Calculated properties

Formula	Symmetry	Case	Functional	Result	experiment
Ca2Ti2O5Cl2	I4/mmm	-	r2SCAN+rVV10	heat of formation -3.28 eV/atom	-
BaSnGeO5	C2/c	-	r²SCAN	mean atomic volume 14.4 Å³/atom	-
Au7Zn	C2/m	-	r2SCAN+rVV10	mean atomic volume 16.8 Å³/atom	-
Be16Si16As31P	C2	-	r2SCANh	heat of formation -0.32 eV/atom	-
CaLa4N4	I4/m	(3 1 0)-oriented surface	r²SCAN	specific surface energy 0.64 J m-2	-
SrAg2Ga	Pnma	(101) surface	r²SCAN	work function 2.58 eV	-
AgCdInS3	I-42d	-	G0W0 with spin-orbit coupling	computed band gap E_g 1.66 eV	-
Sc6Fe8Ga2B32O	Cm	spin polarisation off	r²SCAN	heat of formation -0.41 eV/atom	-
Nb2Co4P3	P-62m	-	r²SCAN	heat of formation -0.74 eV/atom	-
BaBiO(BO3)	Pnma	-	HSE	computed minimum direct band gap 5.14 eV; computed band-gap energy (incl. SOC) 4.74 eV	-
TiNi6Zn	Cmmm	-	r²SCAN	shear modulus 82 GPa; E-modulus 216 GPa	-
Sc2CoSi2	C2/m	-	r²SCAN	weighted surface energy γ̄ (Wulff shape) 1.643 J m-2; Wulff area ratio A_{hkl}/A_total for the dominant form 22 %; flatness of the equilibrium crystal habit 1.15; elongation of the equilibrium morphology 1.19; equilibrium morphology sphericity 0.92; formation energy of a 5-nanometer particle -0.605 eV/atom	-
WTe4O5F20	P-1	-	DD-r2SCANH with spin-orbit coupling	DD-r2SCANH minimum direct gap minus fundamental gap 0.00 eV	-
Sr2Cr3As2O2	I4/mmm	-	r2SCAN+rVV10	largest site-resolved magnetic moment 3.11 μ_B; saturation magnetisation μ_0M_s 0.00 T; absolute DOS spin polarization at E_F 0.00 %; lowest energy among non-FM spin configurations, referenced to FM -212 meV per magnetic atom	ordered moment 3.34 μB (for Cr, neutron powder diffraction)
thallium bismuth telluride (TlBiTe2)	R-3m	(0001)-oriented surface	r2SCAN+rVV10	specific surface energy 0.33 J m-2	-
palladium sulfite (PdSO3)	C2/m	-	G0W0 with spin-orbit coupling	computed band gap E_g 2.56 eV	-